DFT results

At the PBEsol level, Sr$_2$N$_2$H in No. 15 shows a volume of 17.5 Å³ per atom.

At the PBEsol level, Zr$_6$CuSn in No. 200 shows a volume of 20.4 Å³ per atom.

At the PET-OMat-S (machine-learned potential) level, Cu$_2$GaAlS$_4$ in No. 82 shows a volume of 18.9 Å³ per atom.

At the r2SCAN+rVV10 level, KAuC2 in P42/mmc shows a volume of 23.6 Å³ per atom.

According to PBEsol, Zr$_2$WRh in No. 123 has a volume of 17.7 Å³ per atom.

According to HSE06, kesterite Cu2ZnGeS4 in I-4, No. 82 (+3% biaxial strain in the (100) plane) has a volume of 19.4 Å³ per atom.

At the HSEsol level, TaMo5 in Cmmm (at 10 GPa) shows a volume of 15.0 Å³ per atom.

At the SOGGA11 level, B3N2P in Imm2 (+3.6% biaxial strain in the (100) plane) shows a volume of 8.0 Å³ per atom.

According to mBEEF, half-Heusler TiIrAs (at 2 GPa) has a volume of 16.5 Å³ per atom.

According to HSE06, AuCuGa$_2$O$_4$ in No. 187 (at 4 GPa) has a volume of 11.3 Å³ per atom.

At the r2SCAN level, K3NaS4O10 in Pm shows a volume of 16.4 Å³ per atom.

When unstrained AlSb (F-43m) is measured, the volume is 28.86 Å³/atom (diffraction). At the r2SCAN level, wurtzite AlSb (-1.5% biaxial strain in the (0001) plane) shows a volume of 28.9 Å³ per atom.

At the PBEsol level, Sr$_2$Cr$_2$OSe$_2$F$_2$ in No. 139 (at 12 GPa) shows a volume of 14.1 Å³ per atom.

According to PBEsol, In2GaAlP4 in Pm (-3% uniaxial strain along [010]) has a volume of 22.4 Å³ per atom.

At the PBEsol level, Mg$_2$TeS in No. 115 shows a volume of 27.5 Å³ per atom.

Measurements on Nb3Ir (Pm-3n) find a volume of 16.89 Å³/atom (diffraction). At the LDA level, A15 Nb$_3$Ir shows a volume of 16.5 Å³ per atom.